| compound | symmetry | system | lab value | functional | remark | result |
|---|---|---|---|---|---|---|
| hexagonal CSn | P6_3mc | - | - | PET-OMAD-S (machine-learned potential) | - | formation energy 0.76 eV/atom |
| cubic NZr | - | - | formation enthalpy = -365.3 kJ/mol, or -1.893 eV/atom (298 K, NIST-JANAF thermochemical tables) | SevenNet-0 (machine-learned potential) | - | formation energy -1.71 eV/atom |
| trigonal In4SSe3 | P-3m1 | P-3m1 ordering, 0% unlike pairs | - | rev-vdW-DF2 | - | formation energy -0.51 eV/atom |
| double perovskite AgCs2F6In | - | ε_[001] = -3%, uniaxial | - | PBE | doubtful | hole mass (harmonic mean over directions) 1.855 m_e |
| HfTiS4 | Cmmm | +4.5% biaxial strain in the (001) plane | - | HSE06 | - | computed smallest direct gap 0.758 eV |
| β-SeSn | - | ε_[001] = +0.8%, uniaxial | unstrained SeSn (Pnma): smallest direct gap = 1.3 eV (bulk) | LDA | doubtful | computed smallest direct gap 0.359 eV |
| orthorhombic CrO2S2V | Cmmm | - | - | MACE-MPA-0 (machine-learned potential) | without LO-TO splitting | highest zone-center phonon frequency 560 cm-1 |
| epsilon-Ti2N | P42/mnm | +1% biaxial strain in the (001) plane, other dimensions held | - | PBE | - | mean distance to the nearest neighbour 2.087 Å; shortest distance from Ti to its first shell of neighbours 2.087 Å; longest distance from Ti to its first shell of neighbours 2.105 Å |
| rock-salt OSr | - | at p = 6 GPa | OSr (cubic, Fm-3m) at ambient pressure: melting point = 2531 °C | r2SCAN | - | melting point 3459 K |
| AuNiCu4Ga4 | P4mm | - | - | PW91 | - | volume 14.2 Å³/atom |
| monoclinic GeS2SnTe2 | Pm | at p = 3 GPa | - | PBE+D3(BJ) | - | volume 22.7 Å³/atom |
| rhombohedral Co8NbTa3 | R3m | (0001)-plane biaxial strain: +3% | - | PBE | - | net magnetic moment 0.26 μB/atom |
| AlBAs2 | - | sheet | - | PBEsol | - | electron affinity 3.72 eV |
| tetragonal AlCu2Ir | P4/mmm | - | - | MACE-MPA-0 (machine-learned potential) | - | elastic constant C11 133.4 GPa; elastic constant C12 176.0 GPa; elastic constant C13 180.3 GPa; elastic constant C33 270.0 GPa; elastic constant C44 89.05 GPa |
| Mg2C | Fm-3m | -1.2% uniaxial strain along [001] | - | LDA | - | computed smallest direct gap 1.846 eV |
| CoFe | C2/m | - | - | TPSS | doubtful: it includes the strain energy of another functional's geometry | formation energy -0.04 eV/atom |
| trigonal CrCuSeTe | P3m1 | - | - | PW91 | - | density of states within about 0.2 eV of the Fermi level 0.229 states/eV per atom; mean Fermi velocity 3.295 10⁵ m/s; spin polarisation near the Fermi level 66.93 %; largest spin moment on one atom 2.839 μB |
| trigonal N2SiZn | P3m1 | (0001)-plane biaxial strain: +2.4% | - | PET-OMat-S (machine-learned potential) | without LO-TO splitting | highest zone-center phonon frequency 982 cm-1 |
| trigonal AlC2Nb | P3m1 | - | - | PET-OMat-S (machine-learned potential) | - | bulk modulus 163 GPa |
| orthorhombic O4SiSn | Cmmm | (010)-plane biaxial strain: -0.75% | - | rigid-ion Morse (force field) | - | energy relative to the unstrained cell 2.496 meV/atom; mean in-plane stress, positive in tension -5.376 GPa |
| orthorhombic Pb2S3Sn | Immm | - | - | WC | - | volume 24.9 Å³/atom |
| orthorhombic MnMoO4 | Cmmm | - | MnMoO4 (C2/m): volume = 14.23 Å³/atom (diffraction) | PBE | - | volume 10.7 Å³/atom |
| orthorhombic Fe3O5 | Amm2 | [010]–[100] shear strain: +1.5% | - | PBE | - | spin polarisation near the Fermi level -37.21 %; largest spin moment on one atom 3.461 μB; energy relative to the unstrained cell 0.486 meV/atom; shear stress 0.958 GPa |
| monoclinic Ge4STe3 | Pm | (001)-plane biaxial strain: +2.25% | - | LDA (VWN) | - | computed smallest direct gap 0.416 eV |